{"formula": "boron phosphide", "sg": "P6_3/mmc, hexagonal", "xc": "rVV10", "remark": "doubtful: the gap is so narrow that the bands may be crossed or inverted", "theoretical direct gap Eg,dir [eV]": 0.215, "measured": "BP (F-43m): smallest direct gap = 4.25 eV (film, photo- and electroreflectance)"}
{"formula": "ordered Mg0.5Zn0.5O", "sg": "P3m1, trigonal", "xc": "GGA-PBE", "theoretical direct gap Eg,dir [eV]": 1.828, "measured": "Mg0.5Zn0.5O (alloy, P63mc): band gap = 4.5 eV (film)"}
{"formula": "HfP2S6", "sg": "Fdd2", "xc": "r²SCAN", "theoretical direct gap Eg,dir [eV]": 2.718}
{"formula": "S1 Se5 Sn3", "case": "2D sheet", "xc": "GGA-PBE", "theoretical direct gap Eg,dir [eV]": 1.204}
{"formula": "cubic cesium tin bromide", "case": "(111)-plane biaxial strain: -1.2%", "xc": "HSE", "theoretical direct gap Eg,dir [eV]": 0.508}
{"formula": "Al1 As3 Ga5 P3", "sg": "Pm, monoclinic", "case": "(010)-plane biaxial strain: +3.6%", "xc": "LDA", "theoretical direct gap Eg,dir [eV]": 0.207}
{"formula": "alpha-cesium antimony chloride", "sg": "P-3m1, trigonal", "xc": "HSE06@PBE", "theoretical direct gap Eg,dir [eV]": 3.203, "measured": "Cs3Sb2Cl9 (orthorhombic beta phase, Pnma): optical gap = 2.86 eV (UV-vis absorption)"}
{"formula": "wurtzite gallium arsenide", "case": "(10-10)-plane biaxial strain: +1%", "xc": "GW (G0W0@PBE)", "theoretical direct gap Eg,dir [eV]": 1.107, "measured": "unstrained GaAs (sphalerite, F-43m): band gap = 1.43 eV (at Γ)"}
{"formula": "C2 Hf1 Si1", "sg": "P3m1, trigonal", "xc": "GGA-PBE", "theoretical direct gap Eg,dir [eV]": 0.935}
{"formula": "anti-Ruddlesden-Popper Sr4P2O", "sg": "I4/mmm", "xc": "HSE06@PBE", "theoretical direct gap Eg,dir [eV]": 2.123}
{"formula": "SnSiO4", "sg": "P2", "case": "+2% biaxial strain in the (001) plane, other dimensions held", "xc": "GGA-PBEsol", "theoretical direct gap Eg,dir [eV]": 2.699}
{"formula": "Ge1 O6 Sr2 Ti1", "sg": "P-3m1, trigonal", "xc": "GGA-PBEsol", "theoretical direct gap Eg,dir [eV]": 2.426}
{"formula": "Cs2Ge2Cl3I3", "sg": "P-4m2", "xc": "GGA-PBEsol", "theoretical direct gap Eg,dir [eV]": 0.337}
{"formula": "ordered W0.5Mo0.5Se2", "sg": "P-6m2, hexagonal", "case": "+3% (0001) biaxial strain, out-of-plane dimension fixed", "xc": "PBE+D3(BJ)", "theoretical direct gap Eg,dir [eV]": 1.053, "measured": "unstrained W0.5Mo0.5Se2 (alloy, P63/mmc): smallest direct gap = 1.6 eV (80 K, reflectance)"}
{"formula": "B2 Ga1 In1 N4", "sg": "P-42m, tetragonal", "xc": "HSE", "theoretical direct gap Eg,dir [eV]": 3.063}
{"formula": "As1 In7 P6", "sg": "Imm2, orthorhombic", "case": "-1% [001] uniaxial strain", "xc": "LDA", "remark": "doubtful: the gap is so narrow that the bands may be crossed or inverted", "theoretical direct gap Eg,dir [eV]": 0.029}